First-principles data

Compound, Symmetry, Case, Functional, Remark, Result, experimental value
CdGaNO, Pca21, "In substituting for Ga, 1 in 8", OFR2, -, calculated widest DOS gap near the Fermi level EF 0.401 eV; calculated electronic gap between occupied and empty levels 0.401 eV, -
YScPd2Ga2, "P-3m1, No. 164", -, MS1, -, density of states within about 0.2 eV of the Fermi energy 0.546 states/eV per atom, -
Pd3NiSe6, R3, "Br substituting for Se (site 1 of 2), 1 in 24", optB88-vdW, doubtful, density of states within about 0.4 eV of the Fermi energy 0.524 states/eV per atom, -
La2MnNiO6, "P2_1/c, No. 14", "(010)-oriented surface, 5.4 Å slab", hybrid DFT (HSE06), -, E_vac − E_VBM 6.15 eV, -
IrPtGe4, -, "(110) film, around 8 Å in thickness", DFT (r2SCAN), doubtful, density of states within about 0.2 eV of the Fermi energy 0.419 states/eV per atom, -
Ta10Ge7, P-31m, "(10-10) surface, 13.4 Å film", DFT (r2SCAN), -, surface energy σ 1.92 J m-2, -
Ru2Pt5AgAl7, "Cm, No. 8", -, DFT (r2SCAN), -, a-axis lattice constant 6.897 Å; unit cell dimension b 3.982 Å; cell parameter along the c axis 19.13 Å, -
Fe8Pt, "I4/mmm, No. 139", "(100)-oriented surface, 8.6 Å slab", vdW-DF2, -, magnetic moment per atom 2.22 μB/atom, -
Bi2Sb2SeSTe4, -, sheet, DFT (r2SCAN), -, electron affinity 4.38 eV, -
YNi2Al2, I4/mmm, "(100) surface, 5.9 Å film", PET-OMat-S (machine-learned potential), -, surface energy σ 1.46 J m-2, -
Hf4CuS8, "I-4m2, No. 119", "neutral missing sulfur atom (3-fold site), cell size N_atoms = 26", DFT (r2SCAN), doubtful: the cell's symmetry or starting geometry may have kept it from a lower structure, density of states within about 0.4 eV of the Fermi energy 0.398 states/eV per atom, -
SrPd12, "Immm, No. 71", "neutral nitrogen at an interstitial site, cell size N_atoms = 26", hybrid DFT (HSE06), -, density of states within about 0.4 eV of the Fermi energy 0.841 states/eV per atom, -
LiSr2AgO4, "P4/mmm, No. 123", "neutral missing strontium atom, cell size N_atoms = 32", DFT (r2SCAN), -, mean outward relaxation of the nearest neighbours around the defect 0.125 Å; largest host-atom relaxation distance 0.131 Å, -
NaAlSe2, I-42d, "(110) surface, 7.0 Å film", DFT (PBEsol), -, electron affinity 2.87 eV, -
CaLa2CBi, "P4/mmm, No. 123", -, DFT (r2SCAN), -, a-axis lattice constant 5.228 Å; cell parameter along the c axis 5.051 Å, -
scheelite-type LuVO4, -, "potassium-on-lutetium substitution, site fraction 1/8", r2SCAN+D3(BJ)-ATM, -, calculated widest DOS gap near the Fermi level EF 2.792 eV; calculated electronic gap between occupied and empty levels 0.000 eV, undoped LuVO4 (I41/amd): band gap 3.87 eV (luminescence excitation spectra)
La3Au2Ag3, "P-62m, No. 189", -, DFT (r2SCAN), -, V/N 25.6 A^3/atom, -
AgRu, "R-3m, No. 166", -, vdW-DF3-opt1, -, calculated Eg 0.00 eV, -
Pt3Ni, I4/mmm, "(100) surface, 3.8 Å film", DFT (PBEsol), -, surface energy σ 2.30 J m-2, -
LiAlSi, F-43m, "neutral Si-on-Al antisite, 48-atom cell", hybrid DFT (HSE06), -, calculated widest DOS gap near the Fermi level EF 0.458 eV; calculated electronic gap between occupied and empty levels 0.000 eV, -
Al4ZrTiO10, Amm2, "neutral O vacancy (next to 2 Al and 2 Zr), 48-atom cell, from the pure elements", r2SCAN+D3(BJ)-ATM, -, E_form 6.45 eV, -
BeZn3Se4, R3m, "(11-20) surface, 3.9 Å film", DFT (PBEsol), -, surface energy σ 0.33 J m-2, -
C15 TiCo2, "Fd-3m, No. 227", -, TASK, -, density of states within about 0.4 eV of the Fermi energy 1.270 states/eV per atom, -
Ca6Al2O, "C2/m, No. 12", -, r2SCAN+D3(BJ), -, density of states within about 0.4 eV of the Fermi energy 0.712 states/eV per atom, -
Bi2S3, "P-1, No. 2", "neutral missing bismuth atom (site 3 of 3), cell size N_atoms = 30", DFT-LDA, doubtful, net μ_spin per cell 0.332 μ_B; maximum site-projected spin moment 0.035 μ_B, -
La2Cu3Ga4Al, "P-4m2, No. 115", "neutral missing copper atom (4-fold site), cell size N_atoms = 30", hybrid DFT (HSE06), -, density of states within about 0.4 eV of the Fermi energy 0.386 states/eV per atom, -
V3Rh2Pt, "P4/mmm, No. 123", "(110)-oriented surface, 3.8 Å slab", r2SCAN+rVV10+SOC, -, density of states within about 0.2 eV of the Fermi energy 1.246 states/eV per atom, -
Hf2TiO6, "P4_2/mnm, No. 136", "(001)-oriented surface, 4.7 Å slab", hybrid DFT (HSE06), -, calculated minimum direct band gap 3.394 eV, -
ZrTi6Ge4, "R-3m, No. 166", "(0001)-oriented surface, 7.0 Å slab", DFT (r2SCAN), -, average nearest-neighbor distance ⟨dNN⟩ 2.697 Å; film thickness measured between the outermost atomic centers 5.567 Å; shortest interatomic distance d_min 2.665 Å, -
Pt5Au4, I4/mmm, -, DFT (r2SCAN), -, density of states within about 0.2 eV of the Fermi energy 0.678 states/eV per atom, -
WPt3Cu2, "P4/mmm, No. 123", "(110)-oriented surface, 5.9 Å slab", DFT (PBEsol), -, vacuum work function 5.20 eV, -
CsKPdH2, I4mm, -, rSCAN, -, calculated widest DOS gap near the Fermi level EF 1.301 eV; calculated electronic gap between occupied and empty levels 1.301 eV, -